Simulation summary

| Compound | Space group | System | Functional | Calculated bandgap energy [eV] | measured |
|---|---|---|---|---|---|
| Au2Pb3 | P63/mmc | -0.5% biaxial strain in the (0001) plane | LAK | 0.00 | - |
| AlNb₂Ti | P4₂/mmc | - | HSE06 | 0.00 | - |
| Fe₄ReTi | F4̄3m | - | PBEsol+DMFT | 0.00 | - |
| K2PbHfSe4 | P2/m | - | r²SCANh | 1.28 | - |
| PbSn₄ | P3̄m1 | - | LDA | 0.00 | - |
| C₁₂H₁₄Cl₂N₂O₈ | P1̄ | at 3 GPa | evGW@r²SCAN | 6.95 | - |
| Ni3In | Pm-3m | +4.5% shear strain between [001] and [110] | PBEsol+DMFT | 0.00 | unstrained Ni3In (P63/mmc): band gap 0 eV (a metal, no gap) |
| CoAg3Cu4 | Pmm2 | - | r²SCAN | 0.00 | - |
| PS₃F | Pc | +2.4% biaxial strain in the (100) plane | revPBE0 | 4.14 | - |
| monoclinic LaTaO4 | P21/c | - | HSE06 | 4.98 | - |
| InGa5P2As4 | Pm | - | HSE06 | 1.30 | - |
| perovskite-type Rh₃ScB | - | - | HSE06 | 0.00 | - |
| TaInP₂O₈ | C2/m | - | r²SCANh | 3.80 | - |
| YBa₄AsO₈ | Cmmm | - | DD-r²SCANH | 5.59 | - |
| Ga₂Sc₂YN₅ | I4/mmm | - | HSE06 | 1.27 | - |
| Co₄FeTa | F4̄3m | on the lattice of HfFeCo4 | HISS | 0.00 | - |